Simulation summary

When ordered K0.5Na0.5CrSe2 (No. 12) (no spin) is calculated with SCAN, the average volume per atom is 20 Å³ per atom. When La2Mn3Ir3Ge4 (P2/m) is calculated with DFT (PBEsol), the average volume per atom is 17 Å³ per atom. We ran vdW-DF on LaAgAu (No. 187) and found that its average volume per atom is 26 Å³ per atom. We ran DFT (PBEsol) on Mg3CdZn2Se6 (P3m1) and found that its average volume per atom is 25 Å³ per atom. We ran SevenNet-l3i5 (machine-learned potential) on Ta2Nb4Se15 (No. 8) and found that its average volume per atom is 27 Å³ per atom. We ran rev-vdW-DF2 on ordered W0.25Mo0.75Te2 (No. 44) (at 3 GPa) and found that its average volume per atom is 24 Å³ per atom. We ran SevenNet-0 (machine-learned potential) on FePtNi2 (No. 25) (-1.5% biaxial strain in the (001) plane) and found that its average volume per atom is 12 Å³ per atom. We ran DFT (PBEsol) on Mg2Co3Pt3C2 (P-4m2) and found that its average volume per atom is 12 Å³ per atom. When ordered Si0.5Ge0.5 (No. 166) (+1.5% biaxial strain in the (0001) plane) is calculated with GFN1-xTB (tight binding), the average volume per atom is 24 Å³ per atom. When Ga4PN3 (No. 215) is calculated with GFN1-xTB (tight binding), the average volume per atom is 15 Å³ per atom. We ran GFN1-xTB (tight binding) on InN (No. 187) (remark: doubtful: it relaxed to a cell whose proportions differ from the given one's by over 8%) and found that its average volume per atom is 17 Å³ per atom. Measurements on InN (P63mc) find a volume of 15.39 Å³/atom (diffraction). When Li2PtOsO6 (No. 148) (-2% biaxial strain in the (0001) plane) is calculated with MACE-MPA-0 (machine-learned potential), the average volume per atom is 10 Å³ per atom. We ran non-SCC DFTB (tight binding) on SiO2 (P213) (-1.2% uniaxial strain along [110]) (remark: doubtful) and found that its average volume per atom is 14 Å³ per atom. As measured, unstrained SiO2 (P213) has a volume of 15.29 Å³/atom (diffraction). We ran PET-MAD-S 1.6 (machine-learned potential) on TaSi2 (No. 70) and found that its average volume per atom is 14 Å³ per atom. When TaSi2 (P6422) is measured, the volume is 14.47 Å³/atom (diffraction). When InAlNSb (No. 6) (+1.6% biaxial strain in the (001) plane) is calculated with PBE+D3(BJ), the average volume per atom is 20 Å³ per atom. When FeCoPtNi (No. 25) (-0.8% uniaxial strain along [010]) is calculated with vdW-DF-C09, the average volume per atom is 12 Å³ per atom.